{"formula": "CsTeSe3", "sg": "P21/c", "xc": "r²SCAN", "volume per atom [Å³ per atom]": 35.4}
{"formula": "scheelite-type calcium molybdate", "sg": "I41/a, No. 88", "xc": "PET-MAD-S 1.6 (machine-learned potential)", "volume per atom [Å³ per atom]": 13.0, "measured": "volume = 12.99 Å³/atom (298 K, diffraction)"}
{"formula": "Fe3GaAl2", "sg": "P4/mmm", "xc": "PBEsol", "volume per atom [Å³ per atom]": 11.5}
{"formula": "ScZrP2", "sg": "R-3m, No. 166", "xc": "PBEsol", "volume per atom [Å³ per atom]": 17.9}
{"formula": "ordered Si0.5Ge0.5O2", "sg": "I-4, No. 82", "xc": "PBEsol", "volume per atom [Å³ per atom]": 15.5}
{"formula": "NbCu2", "sg": "P6/mmm", "xc": "r²SCAN", "volume per atom [Å³ per atom]": 13.5}
{"formula": "Zr8Bi", "sg": "I4/mmm, No. 139", "xc": "SevenNet-l3i5 (machine-learned potential)", "volume per atom [Å³ per atom]": 23.9}
{"formula": "Ta2Ir2AlSb", "sg": "I-42d, No. 122", "xc": "PET-MAD-S 1.6 (machine-learned potential)", "volume per atom [Å³ per atom]": 19.0}
{"formula": "TiAl12", "sg": "Im-3, No. 204", "xc": "PBEsol", "volume per atom [Å³ per atom]": 16.8}
{"formula": "alpha-Sr3P2O8", "sg": "R-3m, No. 166", "xc": "PBEsol", "volume per atom [Å³ per atom]": 12.6, "measured": "volume = 12.76 Å³/atom (300 K, diffraction)"}
{"formula": "pyrite-type magnesium peroxide", "xc": "HSE06", "volume per atom [Å³ per atom]": 9.4}
{"formula": "discandium carbide", "sg": "R-3m, No. 166", "xc": "r²SCAN", "volume per atom [Å³ per atom]": 17.7}
{"formula": "Nb8Pd", "sg": "I4/mmm", "xc": "r²SCAN", "volume per atom [Å³ per atom]": 17.7}
{"formula": "Co2Ni2PdSi10", "sg": "Imm2, No. 44", "xc": "r²SCAN", "volume per atom [Å³ per atom]": 13.2}
{"formula": "Zr6GeSb2", "sg": "P-62m, No. 189", "xc": "PET-OMAD-S (machine-learned potential)", "volume per atom [Å³ per atom]": 21.2}
{"formula": "SrAg2Zn", "sg": "R3m, No. 160", "xc": "r²SCAN", "volume per atom [Å³ per atom]": 24.4}
{"formula": "Nb8NiPt3", "sg": "I4mm, No. 107", "xc": "HISS", "volume per atom [Å³ per atom]": 16.6}
{"formula": "B2CSe", "sg": "I-42d", "xc": "HSE06", "volume per atom [Å³ per atom]": 9.7}
{"formula": "Ta5Au", "sg": "Cmmm, No. 65", "xc": "PBEsol", "volume per atom [Å³ per atom]": 17.4}
{"formula": "U2SbN2", "sg": "I4/mmm, No. 139", "xc": "PBEsol+D3(BJ)-ATM", "volume per atom [Å³ per atom]": 17.1, "measured": "volume = 18.70 Å³/atom (diffraction)"}
{"formula": "ordered CuI0.75Cl0.25", "sg": "P-43m, No. 215", "xc": "r²SCAN", "volume per atom [Å³ per atom]": 25.2}
{"formula": "Ir3Zn2", "sg": "R-3m, No. 166", "xc": "PBEsol", "volume per atom [Å³ per atom]": 13.8}
{"formula": "LaY5As3P3", "sg": "Cm, No. 8", "xc": "r²SCAN", "volume per atom [Å³ per atom]": 24.6}
{"formula": "ordered Mg0.5Cd0.5S", "sg": "P-4m2, No. 115", "xc": "PBEsol", "volume per atom [Å³ per atom]": 23.6}
{"formula": "Ba2Ga3Al4Si", "sg": "P-4m2, No. 115", "xc": "MACE-MPA-0 (machine-learned potential)", "volume per atom [Å³ per atom]": 22.9}
{"formula": "Sc3MoN4", "sg": "P2/c, No. 13", "xc": "r²SCAN", "volume per atom [Å³ per atom]": 10.8}
{"formula": "Cs2AgAuF6", "sg": "I4/mmm, No. 139", "xc": "HSE06", "volume per atom [Å³ per atom]": 20.5}
{"formula": "ordered Sc0.5In0.5N", "sg": "Pmc21, No. 26", "xc": "PET-OMAD-S (machine-learned potential)", "volume per atom [Å³ per atom]": 14.8}
{"formula": "Hg2SiTe4", "sg": "I-42m, No. 121", "xc": "HSE06", "volume per atom [Å³ per atom]": 34.7}
{"formula": "MoNi7", "sg": "Amm2, No. 38", "xc": "r²SCAN", "volume per atom [Å³ per atom]": 11.0}
{"formula": "In2Ga2N3As", "sg": "Cm, No. 8", "xc": "PBEsol", "volume per atom [Å³ per atom]": 15.9}
{"formula": "Na2CaBr4", "sg": "C2/m, No. 12", "xc": "PBEsol", "volume per atom [Å³ per atom]": 29.8}